DFT results

| crystal | symmetry | system | theory | remark | result | measured |
|---|---|---|---|---|---|---|
| La8Ge3Te4S | R-3m | - | r²SCAN+rVV10 | - | bulk modulus B 61 GPa | - |
| LaYO2(O2) | Cm | - | derived from HSE06, and from the study of self-trapping (r²SCAN, with the carrier's self-interaction removed), with any spin-orbit correction | - | theoretical bandgap with any SOC correction, minus the depth of the hole polaron level 3.33 eV | - |
| In6S7 (hexaindium heptasulfide) | P21/m | - | DD-RSH-CAM with spin-orbit coupling | - | theoretical band gap E_g 0.9 eV | band gap = 0.64 eV (single crystal, electrical conductivity and Hall coefficient against temperature) |
| HgBe2Se3 | Fdd2 | - | r²SCAN+rVV10 | - | effective mass of electrons 0.24 mₑ | - |
| SnB4O7 (tin tetraborate) | Pmn21 | - | PBEsol | - | theoretical band gap E_g 3.5 eV | - |
| Sc2SiSe | I41/amd | - | HSEsol | - | net magnetization 0.0 μB/atom | - |
| β-LaYbS3 | - | - | r²SCAN+rVV10 | - | volume 24 Å3/atom | volume = 23.58 Å³/atom (diffraction) |
| Ca5Sn2 | Cccm | (110) surface | r2SCAN | - | specific surface energy 0.7 J/m2 | - |
| PtAs | P-3m1 | - | PBEsol | - | crystallographic density D_x 11.70 g/cc; formation energy ΔE_cp relative to the most competing phases 78 meV atom⁻¹; electronic DOS g(E_F) 0.37 per eV per atom | - |
| ordered Ge0.125Si0.875 | P-43m | (311) face | HSE06, as a correction to r²SCAN+rVV10 | - | IP (HSE06, most stable facet) 5.14 eV; depth of the HSE06 conduction band minimum below the vacuum level 4.18 eV | - |
| Na7Sr8Mn8CuH48 | Imm2 | - | r2SCAN | - | shear modulus of elasticity 22 GPa; elastic modulus 54 GPa | - |
| Ca2Pd3Cu | R-3m | (10-17) face | r2SCAN | - | specific surface energy 1.2 J/m2 | - |
| Hf2NiAl3 | R-3m | (02-21) surface | r2SCAN | - | r2SCAN molecular adsorption energy of CO -2.36 eV | - |
| Ba4Ni2Zn | P-3m1 | (0001) face, slab: large | RPBE | relaxed again to a volume 15% larger than its try's | adsorption energy of atomic hydrogen at the GGA-RPBE level -0.61 eV; adsorption energy of atomic sulfur at the GGA-RPBE level -2.91 eV; hydrogen adsorption energy minus sulfur adsorption energy calculated with the RPBE functional 2.30 eV | - |
| W2Al3Ge | C2 | elements: metals | r2SCAN | - | E_form of the lowest-energy stoichiometric antisite pair -0.13 eV | - |
| FeB | Cmcm | - | r2SCAN | - | formation energy from the elements -0.3 eV/atom | FeB (orthorhombic, Pnma): formation enthalpy = -71.2 kJ/mol, or -0.369 eV/atom |